DFT results

## Mg4SSe2Te (space group C222), +1.6% uniaxial strain along [001]
DFT-LDA results
theoretical band-gap energy: 2.22 eV

## InAu2Mg (space group Fm-3m)
revTPSS results
volume: 18.3 Å³ per atom

## CoCr3 (space group Pm-3n)
DFT-LDA results
remark: doubtful
E_form: 0.02 eV atom⁻¹

## L12 trinickel aluminide, -1.6% uniaxial strain along [111]
r2SCAN meta-GGA results
magnetic moment per atom: 0.22 μB/atom
observed: unstrained Ni3Al (Pm-3m): saturation moment per atom 0.0563 μB (magnetization measurement)

## MnSr2F6 (space group Cmce)
DFT (PBEsol) results
remark: doubtful
CBM effective mass: 1.20 m_0

## Pb2Cs4Cl4IBr3 (space group Amm2)
DD-RSH-CAM results
reflectance at 589 nm: 7.968 %
n at 589 nm: 1.787
imaginary part of the refractive index at 589 nm: 0.000
n at 193 nm: 2.366

## Hg5MgTe6 (space group P3m1)
DFT (PBEsol) results
volume: 34.5 Å³ per atom

## Fe2K6O5 (space group Cm), +1.6% uniaxial strain along [001]
PBEsol0 results
magnetic moment per atom: 0.00 μB/atom

## InLa3N2 (space group P63/mmc), on the lattice of Y3InN2
r2SCAN meta-GGA results
average nearest-neighbor distance: 2.553 angstrom
mean radius of the first coordination shell around the lanthanum site: 2.471 angstrom

## C5H5FBrN (space group P21/m)
PET-MAD-S 1.6+D3(BJ) (machine-learned potential) results
remark: without LO-TO splitting
maximum zone-center phonon frequency (no LO-TO splitting): 3246 cm-1

## antimony trisulfide (space group P21/m)
rev-vdW-DF2 results
volume: 24.9 Å³ per atom
observed: Sb2S3 (Pnma): volume 24.36 Å³/atom (diffraction)

## Cu2Rh4HfSi (space group P4/mmm)
WC results
theoretical band-gap energy: 0.00 eV

## Al6NP4As (space group P3m1)
BEEF-vdW results
remark: without LO-TO splitting
maximum zone-center phonon frequency (no LO-TO splitting): 675 cm-1

## Rb4Mg2SnSi (space group Amm2)
PBE0-1/3 results
theoretical smallest direct gap: 1.578 eV

## Ni7PtGe4 (space group P-3m1)
DFT (PBEsol) results
electronic DOS in a window of about ±0.4 eV centered on the Fermi energy: 0.539 states/eV per atom

## VZrSnS6 (space group P3m1)
PET-OMat-S+D3(BJ) (machine-learned potential) results
G_Hill: 24.63 GPa
VRH Young's modulus: 61.18 GPa
elastic stiffness coefficient c11: 120.0 GPa
elastic stiffness coefficient c12: 34.35 GPa
elastic stiffness coefficient c13: 13.31 GPa
elastic stiffness coefficient c33: 43.78 GPa

## MoAu2O4 (space group Fd-3m)
PBE0 results
theoretical smallest direct gap: 2.696 eV

## VAlSe4 (space group P2/m), on the lattice of AlTaSe4
PBEsol+DMFT results
largest paramagnetic-state d-shell local moment at long times: 0.454 μB
instantaneous d-shell moment (maximum over sites): 1.812 μB
quasiparticle mass enhancement: 1.345

## Mo7Mn (space group P4/mmm)
SevenNet-l3i5 (machine-learned potential) results
volume: 15.5 Å³ per atom

## Sn7Cu4Co (space group Cmm2)
MACE-MPA-0 (machine-learned potential) results
volume: 20.2 Å³ per atom

## hexagonal triuranium octoxide
HSE12s results
remark: doubtful
theoretical band-gap energy: 0.00 eV
observed: U3O8 (Amm2): band gap 1.89 eV (film, UV-vis spectroscopy)

## gold(III) chloride (space group P21/c), +1% biaxial strain in the (001) plane
mTASK results
theoretical smallest direct gap: 2.173 eV

## Au2TlKI4 (space group I222)
HSE06 hybrid DFT results
E_form: -0.73 eV atom⁻¹

## AlAuS2 (space group P42/m)
PET-OMat-S (machine-learned potential) results
G_Hill: 6.47 GPa
VRH Young's modulus: 14.87 GPa
elastic stiffness coefficient c11: 11.81 GPa
elastic stiffness coefficient c12: -3.43 GPa
elastic stiffness coefficient c13: 4.27 GPa
elastic stiffness coefficient c33: 55.96 GPa